Computed values

When CuInO2 (3-layer polytype, R-3m) is measured, the highest zone-centre phonon is 678 cm⁻¹ (powder, Raman). 2H-copper indium oxide was studied in PET-OMAD-S (machine-learned potential) (remark: without LO-TO splitting), where its highest optical phonon frequency at Γ equals 705 1/cm.

CdCrSe2 (#160) (+2% uniaxial strain along [11-20], other dimensions held) was studied in PBEsol, where its net magnetization equals 1.00 μB per atom.